## WSSe (space group R3m), sheet, 4 layers
DFT (LDA) results
remark: doubtful
electron affinity: 3.54 eV

## IMoP (space group #186), freestanding sheet, 1-layer slab
DFT-r2SCAN results
remark: doubtful: it includes the strain energy of another functional's geometry
formation energy: 0.09 eV/atom

## Cl2ILi3(100) (space group #139), d_slab = 5.8 Å
LAK results
remark: doubtful: the cell's symmetry or starting geometry may have kept it from a lower structure
valence band maximum below the vacuum level: 4.91 eV

## Cs4S4Sn (space group #215)
PBE+D3(BJ) results
remark: doubtful: it includes the strain energy of another functional's geometry
formation energy: -1.10 eV/atom

## ordered SnS1.5Se0.5 (space group #12), freestanding sheet, 1-layer slab
HSE06@PBE results
theoretical band gap: 1.68 eV

## S5SeSn3 (space group #8), freestanding sheet, 1-layer slab
PBEsol+D3(BJ) results
remark: doubtful
valence band maximum below the vacuum level: 6.19 eV

## CuGaSSe(010) (space group #9), d_slab = 7.7 Å
DFT-PBEsol results
theoretical band gap: 1.24 eV
expt.: bulk CuGaSSe (I-42d): optical gap 1.92 eV (absorption)

## Hf3Nb3C5 (space group Cm), B substituting for C (site 1 of 3), 20% B
SCAN results
average DOS within approximately ±0.4 eV of the Fermi level: 0.325 states/eV per atom

## CuP2(001) (space group #14), d_slab = 7.0 Å
MACE-MPA-0 (machine-learned potential) results
surface energy: 0.87 J/m^2

## C6LiNa5 (space group #44)
optB88-vdW results
electron effective mass m*: 0.82 m0

## Sc2VN3 (space group P-3m1), (10-10) surface, 7.9 Å film
RPBE results
remark: doubtful: it includes the strain energy of another functional's geometry
surface energy: 2.25 J/m^2

## GePtS2Se2, Sb on the Se site in a sheet, 1 in every 12 substituted
DFT-r2SCAN results
remark: doubtful
net magnetic moment of the simulation cell (spin only): 0.992 μ_B

## Na2PtC2 (space group P-3m1), (11-20) surface, 6.8 Å film
DFT-r2SCAN results
surface energy: 0.52 J/m^2

## Ba2O6SnTi (space group #38), neutral O vacancy (next to 1 Sn and 1 Ti), cell size N_atoms = 30
DFT-PBE results
mean outward NN displacement Δr around the defect: -0.063 angstrom
largest displacement magnitude among host-lattice atoms: 0.331 angstrom

## AsIn3PSb (space group #156)
DFT-PBE results
remark: doubtful: it includes the strain energy of another functional's geometry
formation energy: -0.15 eV/atom

## PdPtSi2(001) (space group #11), d_slab = 6.1 Å
DFT-PBE results
vacuum work function: 4.60 eV

## C3Ge2 (space group #160), freestanding sheet, N = 2 layers
DFT (LDA) results
average DOS within approximately ±0.2 eV of the Fermi level: 0.128 states/eV per atom

## ordered WS0.25Se1.75 (space group #8), freestanding sheet, 1-layer slab
HSE06@PBE results
remark: doubtful
valence band maximum below the vacuum level: 5.19 eV

## cubic Laves phase LaMg2, neutral Mg self-interstitial, cell size N_atoms = 24
DFT-r2SCAN results
average DOS within approximately ±0.4 eV of the Fermi level: 0.812 states/eV per atom

## β-BiI
r²SCAN+D3(BJ) results
cell parameter a: 14.92 angstrom
b-axis length: 4.368 angstrom
unit-cell edge length c: 10.69 angstrom
expt.: a = 14.386, b = 4.43, c = 10.493 Å (on the paper's own axes)

## CoZn(10-10) (space group #191), d_slab = 11.3 Å
revPBE results
magnetization M: 0.68 μ_B/atom

## InTe, Br on the Te site in a sheet, 1 in every 18 substituted
DFT-PBEsol results
remark: doubtful
vacuum work function: 3.87 eV

## AgAs2CuMg2 (space group #115)
SevenNet-0 (machine-learned potential) results
Voigt–Reuss–Hill shear modulus: 11.75 GPa
Young's modulus (Voigt–Reuss–Hill average): 33.53 GPa
elastic stiffness coefficient c11: 100.7 GPa
elastic stiffness coefficient c12: 69.76 GPa
elastic stiffness coefficient c13: 59.70 GPa
elastic stiffness coefficient c33: 108.0 GPa

## Te (space group Pm-3m), (111) surface, 3.6 Å film
DFT-r2SCAN results
vacuum work function: 4.08 eV
expt.: Te (P3121): work function 4.7 eV (polycrystal, preferred literature value)